DFT results

| crystal | space group | functional | result | observed |
|---|---|---|---|---|
| GeO2 | No. 65 | HSE06 | calculated band gap 2.61 eV | GeO2 (rutile, P42/mnm): band gap = 4.68 eV (10 K, optical absorption) |
| Ni2In5Sn intermetallic | No. 115 | r2SCAN | magnetic moment 0.00 μB/atom | - |